| Crystal | Space group | Case | Functional | Result | measured |
|---|---|---|---|---|---|
| Sr2OI2 | Ibam | - | SevenNet-l3i5+D3(BJ) (machine-learned potential) | formation energy -2.41 eV per atom | - |
| LaTlSe2 | R-3m | - | SevenNet-l3i5 (machine-learned potential) | formation energy -1.46 eV per atom | - |
| ordered TaIn0.5Al0.5 | I-4m2 | - | SCAN | formation energy 0.03 eV per atom | - |
| ordered InP0.125As0.875 | R3m | - | PBEsol | formation energy -0.19 eV per atom | - |
| SrLa2S2F4 | I4/mmm | - | evGW0@PBEsol | calculated band gap 3.79 eV | - |
| AlN | F-43m | uniaxial strain ∥ [111]: -1.5%, transverse dimensions constant | r²SCAN | mean distance to the nearest neighbour 1.874 Å; shortest distance from Al to its first shell of neighbours 1.874 Å; longest distance from Al to its first shell of neighbours 1.884 Å | - |
| SnSSe | I41md | uniaxial [110] strain of +1.5% | r²SCAN | calculated smallest direct gap 1.028 eV | - |
| CdZn4S3Te2 | R3m | +0.75% biaxial strain in the (11-20) plane | HSE06 | volume 24.8 Å³ per atom | - |
| Ti2Ru | P4/mmm | - | HISS | density of states within about 0.2 eV of the Fermi level 0.553 states/eV per atom | - |
| Rh2ZnMg | P4/mmm | - | PBEsol | resistivity times mean free path, ρλ (mean over directions) 7.981 10⁻¹⁶ Ω m²; resistivity times mean free path, ρλ (in the basal plane) 7.267 10⁻¹⁶ Ω m²; resistivity times mean free path, ρλ (along c) 9.933 10⁻¹⁶ Ω m²; Poisson's ratio (Hill average) 0.295; longitudinal speed of sound in a polycrystal 5.343 km/s; transverse speed of sound in a polycrystal 2.880 km/s | - |
| CuSe2 | P63/mmc | - | PET-OMAD-S (machine-learned potential) | volume 20.2 Å³ per atom | CuSe2 (Pnnm): volume = 19.43 Å³/atom (diffraction) |
| Cd5ZnTe4Se2 | Cm | - | PBEsol | shear modulus (Hill average) 15.23 GPa; Young's modulus (Hill average) 41.09 GPa; highest zone-centre vibration of the computed cell 196.1 cm⁻¹; Poisson's ratio (Hill average) 0.349; longitudinal speed of sound in a polycrystal 3.370 km/s; transverse speed of sound in a polycrystal 1.622 km/s | - |